Simulation summary

| compound | symmetry | system | method | remark | result | experimental value |
|---|---|---|---|---|---|---|
| Ba3Mg2Cu2P4 | P-3m1 | - | MACE-MPA-0 (machine-learned potential) | - | formation enthalpy -0.82 eV per atom | - |
| Cu2Au2SnPbO4 | C2 | - | HISS+SOC | - | calculated minimum vertical band gap 2.076 eV; harmonic average of the effective mass of holes over crystal directions 0.638 m₀ | - |
| Rh9VHf2 | P-3m1 | - | DFT (PBEsol) | - | bulk modulus K 258 GPa | - |
| PdCaO3 | P6_322 | - | r2SCAN meta-GGA | - | calculated minimum vertical band gap 2.147 eV | - |
| Nb3VCN3 | P3m1 | - | vdW-DF2 | - | D(E) averaged from about 0.2 eV below to about 0.2 eV above EF 0.479 states/eV per atom | - |
| RbLiCl2 | P4/nmm | +0.8% uniaxial strain along [001] | DFT (PBEsol) | - | low-frequency dielectric constant 7.5 | - |
| Pb2SbI | R-3m | - | r2SCAN meta-GGA | - | V/N 36.5 Å^3/atom | - |
| ordered Ge0.2Si0.8 | I-4m2 | - | r2SCAN meta-GGA | - | V/N 20.6 Å^3/atom | - |
| RuFrF6 | R-3m | - | r²SCAN+rVV10 | - | V/N 18.4 Å^3/atom | - |
| Al2AgKS4 | I-42m | - | SevenNet-0 (machine-learned potential) | - | elastic stiffness coefficient c11 54.77 GPa; elastic stiffness coefficient c12 43.81 GPa; elastic stiffness coefficient c13 37.10 GPa; elastic stiffness coefficient c33 84.94 GPa; elastic stiffness coefficient c44 -2.03 GPa; highest phonon frequency at q = 0 for the cell used in the calculation 437.9 cm⁻¹ | - |
| PtSn2S6 | C2/m | - | rVV10 | - | formation enthalpy -0.51 eV per atom | - |
| Ta4SiC2Sb | P-6m2 | - | SevenNet-l3i5 (machine-learned potential) | - | GH 58.23 GPa; VRH Young's modulus 157.5 GPa; elastic stiffness coefficient c11 245.8 GPa; elastic stiffness coefficient c12 124.2 GPa; elastic stiffness coefficient c13 151.8 GPa; elastic stiffness coefficient c33 260.2 GPa | - |
| In2AuSrGe | I4mm | - | PET-OMat-S (machine-learned potential) | - | elastic stiffness coefficient c44 23.47 GPa; νH 0.306; aggregate compressional wave velocity VP 3.272 km/s; vt (polycrystal) 1.729 km/s; θD from the mean sound velocity 195.9 K | - |
| Cu4Pd | I4/m | - | PET-OMat-S (machine-learned potential) | - | lowest optical-branch frequency at the BZ center (negative for an imaginary mode) 139.6 cm⁻¹ | - |
| AuTa3 | Cmmm | - | PET-OMat-S (machine-learned potential) | - | formation enthalpy -0.07 eV per atom | - |
| CsI | P63/mmc | - | PET-OMat-S (machine-learned potential) | - | lowest optical-branch frequency at the BZ center (negative for an imaginary mode) 34.47 cm⁻¹ | - |
| A15-type V3Ge | - | - | HSE12s | - | calculated bandgap 0.00 eV | band gap = 0 eV (a metal, no gap) |
| Nb2HfSe6 | P-31m | - | HSE06+D3(BJ) | - | V/N 20.9 Å^3/atom | - |
| ordered NbAs0.5P0.5 | Pc | - | DFT (PBEsol) | - | GH 106.1 GPa; VRH Young's modulus 268.2 GPa; νH 0.264; aggregate compressional wave velocity VP 6.682 km/s; vt (polycrystal) 3.785 km/s; θD from the mean sound velocity 493.7 K | - |
| AuZr | P4/mmm | - | N12 | - | in-plane ρ0 × λ (⊥ c) 5.489 10⁻¹⁶ Ω m²; ρλ along the c-axis 7.845 10⁻¹⁶ Ω m² | - |
| chalcopyrite ZnGeP2 | - | +2.25% shear strain between [100] and [001] | DFT (PBEsol) | without LO-TO splitting | highest Γ-point phonon frequency 387 cm⁻¹ | unstrained ZnGeP2 (I-42d): highest zone-centre phonon = 399 cm⁻¹ (optical phonon spectroscopy) |
| MoTa4C4 | I4/m | - | SCAN+rVV10 | - | D(E) averaged from about 0.2 eV below to about 0.2 eV above EF 0.228 states/eV per atom | - |
| GaNbZrC | P-6m2 | - | PET-MAD-S 1.6 (machine-learned potential) | - | formation enthalpy -0.74 eV per atom | - |
| YAgOSe | P4/nmm | - | r2SCAN meta-GGA | - | V/N 18.3 Å^3/atom | - |